Simulation summary

With r²SCAN, we obtain for rhombohedral aluminum nitride (AlN) (R3̄, No. 148) a formation energy per atom of -1.41 eV per atom. Measurements on AlN (P63mc) find a formation enthalpy of -311.1 kJ/mol (high-temperature oxide melt drop solution calorimetry).
Calculations on SiO2 (P-1) with r2SCAN+rVV10 yield a formation energy per atom of -3.01 eV per atom. Experiment gives SiO2 (amorphous, vitreous) a formation enthalpy of -903.49 kJ/mol (298 K).
Calculations on triclinic K₁₅N₁₆O₁₆ClF₃₂ (P1, No. 1) with r2SCANh yield a formation energy per atom of -1.36 eV per atom.
Calculations on monoclinic LiCdZnGaO₄ (Pc, No. 7) with r²SCAN yield a formation energy per atom of -1.81 eV per atom.
With r²SCAN, we obtain for monoclinic VBO₄ (P2₁/c, No. 14) a formation energy per atom of -2.48 eV per atom.
With r²SCAN, we obtain for trigonal Hg₂Sc₃Hf₃SnN₅ (P3m1, No. 156) (without spin polarization) a formation energy per atom of -1.53 eV per atom.
Calculations on monoclinic Na₂Ca(O₂)₂ (C2/c, No. 15) with r²SCAN yield a formation energy per atom of -1.57 eV per atom.
With r2SCAN+rVV10, we obtain for CsTa8Si2Te8 (P422) a formation energy per atom of -0.66 eV per atom.
Calculations on monoclinic aluminum tin selenide (Al₂SnSe₄) (C2/c, No. 15) with r2SCAN+rVV10 yield a formation energy per atom of -0.84 eV per atom.
With r²SCAN, we obtain for rhombohedral Ba₇GdAlZrTi₆O₂₄ (R3m, No. 160) a formation energy per atom of -3.42 eV per atom.
With r2SCAN+rVV10, we obtain for trigonal indium gallium selenide (In₁₀Ga₄Se₂₁) (P31c, No. 159) a formation energy per atom of -0.67 eV per atom.
Calculations on Li3CuO3 (P42/mnm) with r2SCAN+rVV10 yield a formation energy per atom of -1.34 eV per atom.
With r2SCAN+rVV10, we obtain for rhombohedral indium titanium chloride (In₂Ti₃Cl₈) (R3m, No. 160) a formation energy per atom of -1.56 eV per atom.
Calculations on CdZnAs4 (P21/c) with HSE06 yield a formation energy per atom of -0.19 eV per atom.
With r²SCAN, we obtain for triclinic lead chromium osmium oxide (Pb₈Cr₇OsO₃₂) (P1, No. 1) a formation energy per atom of -1.68 eV per atom.
With r2SCAN+rVV10, we obtain for orthorhombic In₄Al₄SbAs₇ (P222₁, No. 17) a formation energy per atom of -0.44 eV per atom.
With r2SCAN+rVV10, we obtain for HgZn3Te4 (Pm) a formation energy per atom of -0.42 eV per atom.
Calculations on orthorhombic cobalt rhodium germanide (CoRhGe₂) (Pmn2₁, No. 31) with LDA yield a formation energy per atom of -0.42 eV per atom.
Calculations on Ni3Si (Pm-3m) with r²SCAN yield a formation energy per atom of -0.43 eV per atom. As measured, it has a formation enthalpy of -35.5 kcal/mol, or -0.385 eV/atom (β', cubic).
Calculations on tetragonal Cu-Ga-Bi compound Cu₂GaBi₂ (I4/mmm, No. 139) with r²SCAN yield a formation energy per atom of 0.17 eV per atom.
Calculations on orthorhombic nickel boride (Ni₁₁B₈) (Pbam, No. 55) with r²SCAN yield a formation energy per atom of -0.21 eV per atom.
Calculations on tetragonal magnesium vanadium oxide (Mg₃V₂O₈) (I4̄, No. 82) with r2SCAN+U yield a formation energy per atom of -2.75 eV per atom.
With r²SCAN, we obtain for tetragonal zirconium iron hydride (Zr₂FeH₅) (P4/ncc, No. 130) a formation energy per atom of -0.42 eV per atom.
With r²SCAN, we obtain for monoclinic ThZr₅C₂N₄ (P2₁/m, No. 11) a formation energy per atom of -1.59 eV per atom.